First-principles data

HfTiMoS6 [R3] was studied in HSE06 hybrid DFT, where its computed bandgap equals 0.0 eV.
Within MACE-MPA-0 (machine-learned potential), Rh2NiAg3 [C2/m] is found to have a lowest ω_opt(Γ) (< 0 if imaginary) of 74.97 1/cm.
Within MS-PBEl, CuMn2InTe4 [I-42m] is found to have a net spin moment of 0.0 Bohr magnetons per atom.
Within DFT (PBEsol), BaMoF6 [R-3] is found to have a formation energy per atom of -3.0 eV atom⁻¹.
Within r2SCAN meta-GGA, KScSeTe [R3m] is found to have a hole effective mass (harmonic mean over directions) of 0.358 m_e.
Within AM05, LiLaPt2Al2 [P-3m1] (remark: doubtful: it includes the strain energy of another functional's geometry) is found to have a formation energy per atom of -0.9 eV atom⁻¹.
AuCu2InSn4 [P-3m1] was studied in MACE-MPA-0 (machine-learned potential), where its average volume per atom equals 23 Å^3/atom.
SrCuSn2Ge [I4mm] was studied in optB88-vdW (remark: doubtful: it includes the strain energy of another functional's geometry), where its formation energy per atom equals -0.3 eV atom⁻¹.
Within r2SCAN meta-GGA, AgIn2AsS2 [I-4m2] (remark: doubtful: the gap is so narrow that the bands may be inverted) is found to have an electron effective mass of 0.05 m_e.
La2Pt5Si2 [P4/mmm] (in the unit cell of Y2Pt5Si2) was studied in PET-OMat-S (machine-learned potential), where its bulk modulus B_0 equals 193 GPa.
Ag4Cu3Al [I4/mmm] (uniaxial strain ε = +3.6% along [001]) was studied in DFT (PBEsol), where its computed bandgap equals 0.0 eV.
Ti2CrSi6 [C222] was studied in BEEF-vdW, where its formation energy per atom equals -0.4 eV atom⁻¹.
Nb2V2Si3 [C2/m] was studied in HSE06 hybrid DFT, where its lowest ω_opt(Γ) (< 0 if imaginary) equals 131.7 1/cm.
ScNiO3 [R-3c] was studied in DFT (PBEsol), where its density of states within about 0.2 eV of the Fermi energy equals 0.339 states/eV per atom, its spin polarization near E_F equals -21.05 % and its largest on-site spin moment equals 0.493 μB.
C4Br4S3 [P-1] (-0.75% (010) biaxial strain) was studied in HSE06+D3, where its computed bandgap equals 2.7 eV.
ordered Sn0.5Ge0.5S0.5Se0.5 [Pm] ([100]–[001] shear strain: +2.25%) was studied in HLE16, where its electron effective mass equals 0.36 m_e.
Within DFT (PBEsol), Sc3IrCuNiAl3 [P-62m] is found to have a formation energy per atom of -0.7 eV atom⁻¹.
Within TASK, Mg2YSbO6 [R3] ([0001]–[1-100] shear strain: +2.4%) is found to have an electron effective mass of 0.62 m_e.
Ti5Ga [Cmmm] (in the unit cell of Ti5Sn) was studied in r2SCAN meta-GGA, where its mean nearest-neighbour distance equals 2.847 Å and its average nearest-neighbor distance at the 12-coordinate Ga site equals 2.933 Å.
MgSnN2 [R-3m] was studied in DFT (PBEsol) (remark: without LO-TO splitting), where its top zone-centre optical mode equals 584 1/cm.
Within SCC-DFTB (tight binding), ST12 Si is found to have an average volume per atom of 18 Å^3/atom. In experiments on Si (Fd-3m), the volume is 20.02 Å³/atom (diffraction).
γ-Li3PO4 (+1% (010) biaxial strain) was studied in r2SCAN meta-GGA, where its longest O–neighbour distance in the first coordination sphere equals 1.548 Å and its lattice strain Δd/d_0 of the (010) planes equals -0.838 %.
Within r2SCAN meta-GGA, La3Cu [Pnma] is found to have a crystallographic density D_x of 6.333 g/cc, a mean nearest-neighbour distance of 2.984 Å, an a of 7.148 Å, a unit-cell parameter b of 10.48 Å, a lattice parameter c of 6.722 Å and a minimum distance from Cu to any other atom of 2.971 Å.
Within DFT-LDA, VNi3 [P63/mmc] is found to have an average volume per atom of 10 Å^3/atom. As measured, VNi3 (I4/mmm) has a volume of 11.31 Å³/atom (diffraction).